DFT results

Compound & Symmetry & Theory & Remark & ΔEf [eV atom⁻¹] & measured \\
\hline
LaSrMgIn & F-43m & BEEF-vdW & - & -0.3 & - \\
titanium aluminide & Pnma, no. 62 & LDA & doubtful: it includes the strain energy of another functional's geometry & -0.4 & TiAl (P4/mmm): formation enthalpy -72.7 kJ/mol \\
ordered C2Si0.5Ge2.5 & Cm, no. 8 & LDA & - & 0.6 & - \\
GaAlInB2N5 & Cm, no. 8 & r²SCAN+D3(BJ) & doubtful: it includes the strain energy of another functional's geometry & -0.7 & - \\
K4InI5 & I4/m, no. 87 & GAM & doubtful: it includes the strain energy of another functional's geometry & -1.3 & - \\
ordered Ba0.25Ca0.75O & Cmmm, no. 65 & PBEsol+D3(BJ) & doubtful: it includes the strain energy of another functional's geometry & -3.0 & - \\
Ta3Ru & Pm-3n, no. 223 & PET-OMAD-S (machine-learned potential) & - & -0.2 & - \\
SnHg2Zn2Te5 & R3m, no. 160 & PET-MAD-S 1.6 (machine-learned potential) & - & -0.3 & - \\
Sc6As3TeSe2 & C2/m & TM & - & -1.5 & - \\
Ti2Pt3 & C2/m & SevenNet-l3i5 (machine-learned potential) & - & -1.0 & - \\
Fr2NbSeI3Cl2 & Cm, no. 8 & GGA-PBEsol & - & -1.3 & - \\
Cs3SeO4F & P-43m, no. 215 & GGA-PBEsol & - & -1.7 & - \\
CdGa4Sb4Se & R3m & r²SCAN & - & -0.3 & - \\
Sc6As2PSe3 & C2/m & HSE & - & -1.7 & - \\
KAuS & Pnma, no. 62 & PET-OMAD-S (machine-learned potential) & - & -0.7 & - \\
TaRuN2 & P321, no. 150 & r²SCAN & - & -0.4 & - \\